Computed values

Within PBEsol, monoclinic Bi₂O₂Sr₂Te₃ (C2/m, #12) is found to have a cell volume per atom of 27 A^3/atom.
orthorhombic ScPO₄ (scandium phosphate) (Cmcm, #63) was studied in GAM, where its cell volume per atom equals 12 A^3/atom. Experimentally, ScPO4 (I41/amd) has a volume of 10.43 Å³/atom (diffraction).
Within SG4, orthorhombic PtZn (Pmmn, #59) is found to have a cell volume per atom of 14 A^3/atom. In experiments on PtZn (P4/mmm), the volume is 14.40 Å³/atom (diffraction).
Within SG4, orthorhombic NiPtZr₂ (Pmc2₁, #26) is found to have a cell volume per atom of 18 A^3/atom.
tetragonal Ge₃MoSi₃W₂ (I4mm, #107) was studied in r²SCAN, where its cell volume per atom equals 14 A^3/atom.
Within PBEsol, InGaAl2B2Sb6 (P1) is found to have a cell volume per atom of 26 A^3/atom.
AlN (F-43m) was studied in r2SCAN0, where its cell volume per atom equals 10 A^3/atom. Experiment gives AlN (P63mc) a volume of 10.43 Å³/atom (diffraction).
monoclinic CaMoO₄ (calcium molybdate) (P2/c, #13) was studied in PBEsol, where its cell volume per atom equals 13 A^3/atom. Experiment gives CaMoO4 (I41/a) a volume of 12.98 Å³/atom (diffraction).
Within HISS, monoclinic Hf₄Ni₂PdPtSi₄ (Pm, #6) is found to have a cell volume per atom of 17 A^3/atom.
orthorhombic CdIn₇Sn (Fmm2, #42) was studied in PBEsol, where its cell volume per atom equals 25 A^3/atom.
Ge2SbSe3 (P21/m) was studied in r2SCAN+rVV10, where its cell volume per atom equals 26 A^3/atom.
Within HSE06, rhombohedral Hg₄O₈Sr₃Zn (R-3m, #166) is found to have a cell volume per atom of 18 A^3/atom.
Within PBEsol, tetragonal MoNTi (I4₁md, #109) is found to have a cell volume per atom of 12 A^3/atom.
orthorhombic Cs₂I₃Rb (Immm, #71) was studied in PBEsol, where its cell volume per atom equals 53 A^3/atom.
bromargyrite (silver bromide) was studied in PBEsol, where its cell volume per atom equals 23 A^3/atom. When it is measured, the volume is 24.07 Å³/atom (diffraction).
tetragonal InLa₃Mg₂ (P4/mmm, #123) was studied in PET-MAD-S 1.6 (machine-learned potential), where its cell volume per atom equals 31 A^3/atom.